DFT-PBEsol run on Y2SiO5 [Pnma] finished: theoretical smallest direct gap = 4.508 eV [observed: Y2SiO5 (C2/c): optical gap 6.69 eV (8 K)]